When a MoCoSi(110) slab (space group F-43m, no. 216) (7.8 Å thick film) is calculated with PBE, the largest spin moment on one atom is 0.001 μB. We ran PET-MAD-S 1.6 (machine-learned potential) on WTeMo2O12 (space group Imm2, no. 44) and found that its highest zone-centre vibration of the computed cell is 1052 cm⁻¹. We ran PBEsol on a (100)-cut slab of hafnium(IV) oxide (thickness t ≈ 12 Å) and found that its lattice constant a is 3.213 Å, its lattice constant b is 4.825 Å, its mean distance to the nearest neighbour is 2.015 Å and its height between the outermost atoms is 11.52 Å. We ran r2SCAN on SrScSi4 (space group I-4m2) and found that its formation energy is -0.34 eV/atom. We ran SevenNet-l3i5 (machine-learned potential) on Sr4MgZnN4 (space group Cmmm) and found that its formation energy is -0.55 eV/atom. We ran HSE06 on Ge substituting for P in Al2PAs (space group R3m) (under +1.2% of biaxial strain in the (0001) plane ({111} on the underlying cubic axes), 1 in 7) and found that its calculated widest gap near the Fermi level is 1.314 eV, its calculated gap between filled and empty levels is 0.359 eV and its largest spin moment on one atom is 0.221 μB. When NaLiTa2O6 (space group R3, no. 146) is calculated with PBE (remark: doubtful: it includes the strain energy of another functional's geometry), the formation energy is -2.62 eV/atom. When a nanosheet of 2H-tungsten(IV) sulfide (4L) is calculated with HSE06@PBE, the calculated band gap is 1.64 eV. When WS2 (monolayer, P63/mmc) is measured, the optical gap is 1.97 eV (monolayer, photoluminescence). When an indium monoiodide(010) slab (space group Cmcm, no. 63) (18.7 Å thick film) is calculated with PBEsol, the surface energy is 0.14 J/m2. We ran SevenNet-l3i5 (machine-learned potential) on the neutral germanium vacancy (V_Ge) (site 2 of 2) in Ge2Si3 (space group R-3m, no. 166) (30-atom cell, Si-rich growth conditions) and found that its formation energy is 2.47 eV. We ran r2SCAN on an In2NAs(11-20) slab (space group R3m, no. 160) (7.7 Å thick film) and found that its electron affinity is 4.53 eV. We ran rev-vdW-DF2 on MgNSe3 (space group R-3) (remark: doubtful: it includes the strain energy of another functional's geometry) and found that its formation energy is -0.07 eV/atom. When oxygen replacing nitrogen (O_N) in trigermanium tetranitride (space group I-43d, no. 220) (substitution level 1/16) is calculated with PBEsol, the substitution energy is -0.53 eV. We ran MACE-MPA-0 (machine-learned potential) on FeB-type hafnium monosilicide and found that its volume is 17.0 Å³/atom. When HfSi (Pnma) is measured, the volume is 16.97 Å³/atom (diffraction). We ran r2SCAN on a theta-aluminum(III) oxide(100) slab (11.6 Å thick film) and found that its electron affinity is 2.28 eV. Experimentally, Al2O3 (phase not stated) has an electron affinity of 1.92 eV. When arsenic replacing tin (As_Sn) in Y2Al3SnSi (space group Cm, no. 8) (substitution level 1/4) is calculated with r2SCAN, the substitution energy is -1.07 eV. We ran PBE+D3(BJ) on the neutral bromine vacancy (V_Br) in Cs3BrI2 (space group Cmmm, no. 65) (supercell size: 24 atoms, reference: pure elements) (remark: doubtful: it includes the strain energy of another functional's geometry) and found that its formation energy is 4.97 eV. When the neutral gallium vacancy (V_Ga) (site 2 of 2) in InGa2Al2As5 (space group Imm2, no. 44) (supercell size: 30 atoms) is calculated with LDA (remark: doubtful: the moment doesn't fit the electron count, so bands are partly filled on this k-mesh), the net spin moment of the cell is 0.809 μB and the largest spin moment on one atom is 0.060 μB. When LiAg2 (space group P-3m1, no. 164) is calculated with PBE, the density of states within about 0.4 eV of the Fermi level is 0.282 states/eV per atom. We ran r2SCAN on neutral iridium on the niobium site (Ir_Nb) in Ta2NbIr (space group Fm-3m, no. 225) (supercell size: 32 atoms, reference: pure elements) and found that its formation energy is 0.41 eV. When Li2ZrRh4Bi (space group R-3m, no. 166) is calculated with LAK, the density of states within about 0.4 eV of the Fermi level is 0.309 states/eV per atom. When Pt5PdSi3 (space group C2, no. 5) is calculated with PET-OMat-S (machine-learned potential), the bulk modulus is 191 GPa. We ran PBE+D3(BJ) on a nanosheet of MoReS4 (space group Cm, no. 8) (layer count 1) and found that its work function is 4.54 eV. We ran r2SCAN on Si6C5Ge (space group Pmm2) and found that its density of states within about 0.4 eV of the Fermi level is 0.072 states/eV per atom. When a PtCrSb2(10-10) slab (space group P-3m1, no. 164) (7.1 Å thick film) is calculated with PBE, the calculated band gap is 0.00 eV. When a (11-20) film of TiS (about 8 Å thick, with O for the outermost S) is calculated with r2SCAN (remark: doubtful), the density of states within about 0.2 eV of the Fermi level is 0.326 states/eV per atom. We ran r2SCAN on palladium replacing ruthenium (Pd_Ru) in RuNiSi4 (space group P4/mmm, no. 123) (substitution level 1/4) and found that its density of states within about 0.4 eV of the Fermi level is 0.270 states/eV per atom. When zincblende SiGe (space group F-43m, no. 216) is calculated with rSCAN, the volume is 21.4 Å³/atom. When the (001) surface of CoNi2Si6 (space group Immm) (22.7 Å film) is calculated with PBEsol, the mean distance to the nearest neighbour is 2.302 Å, the distance between the film's outermost nuclei is 20.86 Å and the shortest distance between two atoms is 2.251 Å. We ran PBE on the (111) facet of vacancy-ordered double perovskite rubidium hexachlorotellurate(IV) (space group Fm-3m, no. 225) (6.1 Å thick film) and found that its surface energy is 0.05 J/m2. We ran revPBE on a (001)-cut slab of Ta2WSi6 (film thickness ca. 13 Å, {0001} surface in the underlying hexagonal setting, Hf substitution at the outermost Ta positions) and found that its work function is 3.06 eV. We ran LDA on a (100)-cut slab of gallium(III) antimonide (thickness t ≈ 11 Å) and found that its work function is 4.59 eV.